First-principles data

Within GGA-PBEsol, SrPdCu4 (P-6m2) (ε_biax = +1.5% in the (0001) plane) is found to have a calculated band gap Eg of 0.00 eV.

Within GGA-PBEsol, Sn4GeSi3 (P3m1) (under an applied pressure of 3 GPa) is found to have a cell volume per atom of 25.7 Å3/atom.

Within r²SCAN, FeCo5Li2 (I4/mmm) ([100] axis strained uniaxially by -0.8%) is found to have a net spin moment of 1.36 Bohr magnetons per atom.

Ta3TiC2Ge2 (P3m1) was studied in DFT-LDA, where its formation energy per atom equals -0.68 eV/atom.

Within r²SCAN+rVV10, GeC2N2Se2 (P-1) is found to have a theoretical density of 3.310 g/cc, an average nearest-neighbor distance of 1.457 Å, a unit-cell parameter a of 4.877 Å, a lattice parameter b of 5.651 Å, a unit-cell parameter c of 10.64 Å and a mean bond length between the Ge site and its 2 nearest neighbours of 1.982 Å.

Within r²SCAN, Hf2CrMoN2 (Amm2) is found to have a theoretical density of 11.03 g/cc, an average nearest-neighbor distance of 2.068 Å, a unit-cell parameter a of 3.117 Å, a lattice parameter b of 7.472 Å, a unit-cell parameter c of 6.890 Å and a mean bond length between the Cr site and its 3 nearest neighbours of 2.004 Å.

Within r²SCAN, NaLi2LaBi2 (P-3m1) is found to have a B0 of 37 GPa.

Within PET-OMAD-S (machine-learned potential), Mo6InSi (P4/mmm) is found to have a lowest optical phonon frequency at Γ (imaginary shown as negative) of -46.43 cm⁻¹.

Pb3In4O9 (R32) was studied in SevenNet-l3i5 (machine-learned potential), where its formation energy per atom equals -1.29 eV/atom.

TiVPd4 (C2/m) was studied in DFT-LDA, where its electronic density of states near the Fermi level (within about 0.2 eV) equals 0.906 states/eV per atom.

Within HSE06+D3, CSe2 (Pbcn) is found to have a cell volume per atom of 34.1 Å3/atom.

Within rMS-RPBEl, Al3PAs2 (P-3m1) is found to have a cell volume per atom of 17.7 Å3/atom.

Within r²SCAN, SrPdBr6 (R-3) is found to have an elastic stiffness coefficient c33 of 41.10 GPa, an elastic stiffness coefficient c44 of 11.67 GPa, a polycrystalline transverse sound velocity of 1.393 km s⁻¹ and a θD from elastic constants of 148.6 K.

Within PET-OMat-S (machine-learned potential), MgYPd (P-62m) is found to have a cell volume per atom of 21.9 Å3/atom.

Ga2STe2 (Imm2) (ε_biax = -0.75% in the (100) plane) was studied in optB88-vdW, where its me* equals 0.16 m₀.

TaTi2SiC4 (P3m1) was studied in HISS, where its calculated band gap Eg equals 0.00 eV.

Within GGA-PBEsol, CoPt (P-3m1) is found to have a unit-cell parameter a of 2.659 Å, a unit-cell parameter c of 8.530 Å, a theoretical density of 16.15 g/cc, an average nearest-neighbor distance of 2.502 Å, a smallest first-neighbour distance of cobalt of 2.394 Å and a longest Co–X distance (X = first-shell neighbor) of 2.659 Å. Experimentally, CoPt (phase not stated) has a density of 15.74 g/cm³ (annealed, partially ordered).

6H-SiC (P63mc) (initial structure: P63mc, variant 2) was studied in r²SCAN, where its cell volume per atom equals 10.3 Å3/atom. Measurements on it find a volume of 10.36 Å³/atom (6-layer polytype, diffraction).

Within HSE03, Ca3GeO (Imma) is found to have a calculated band gap Eg of 0.49 eV. Measurements on it find a band gap of 0.8 eV (powder, diffuse reflectance).

Na3InCl6 (R3) (under an applied pressure of 4 GPa) was studied in MS1, where its calculated band gap Eg equals 4.75 eV.

Within HSE, MgCd2ZnSe4 (P1) is found to have a cell volume per atom of 26.8 Å3/atom.

Nb2CS2 (R-3m) (-1.6% uniaxial strain along [11-20]) was studied in rev-vdW-DF2, where its electronic density of states near the Fermi level (within about 0.2 eV) equals 0.302 states/eV per atom, its E_strain equals 3.280 meV/atom and its uniaxial stress σ (positive in tension) equals -4.179 GPa.

Within DFT-LDA, BaSrCu3O5 (C2/m) (C2/m order with 80% unlike pairs) is found to have an electronic density of states near the Fermi level (within about 0.4 eV) of 0.316 states/eV per atom.

Within PBEsol+DMFT, NiCl2 (P21/c) is found to have a largest lasting magnetic moment of any d shell in the paramagnetic regime of 1.832 μB and a largest instantaneous d-shell magnetic moment of 1.876 μB.

Within r²SCAN-L, Gd2B3C2 (Cmmm) (+1.5% uniaxial strain along [001], other dimensions held) is found to have an electronic density of states near the Fermi level (within about 0.2 eV) of 0.303 states/eV per atom, a spin polarization around the Fermi energy of 0.55 % and a highest spin moment of any atom of 6.782 μB.

Mg2BeCd3S6 (P3m1) was studied in r²SCAN, where its directionally averaged hole effective mass (harmonic mean) equals 0.574 m₀, its G_Hill equals 15.90 GPa, its Hill-averaged Young's modulus equals 44.01 GPa, its elastic stiffness coefficient c11 equals 80.45 GPa and its elastic stiffness coefficient c12 equals 55.06 GPa.

CdGd3O (R-3m) was studied in GGA-PBEsol, where its highest spin moment of any atom equals 6.947 μB.

Within GGA-PBEsol, MnCo3 (R-3m) is found to have a formation energy per atom of 0.08 eV/atom.

Within r²SCAN+rVV10, GePb8C3 (P3m1) (ε_biax = -1% in the (0001) plane) (remark: doubtful) is found to have an E_strain of 2.022 meV/atom.

Within WC, Ca3Sc2O7 (I4/mmm) (remark: doubtful: the average over energy may be far from the value at the Fermi level itself, and can even change the other way) is found to have an electronic density of states near the Fermi level (within about 0.4 eV) of 0.841 states/eV per atom.

Cu5SnSi (P4/mmm) was studied in r²SCAN, where its electronic density of states near the Fermi level (within about 0.2 eV) equals 0.281 states/eV per atom.

UPtSn (P-62m) was studied in HSE, where its electronic density of states near the Fermi level (within about 0.2 eV) equals 0.380 states/eV per atom, its spin polarization around the Fermi energy equals 62.99 % and its highest spin moment of any atom equals 2.622 μB.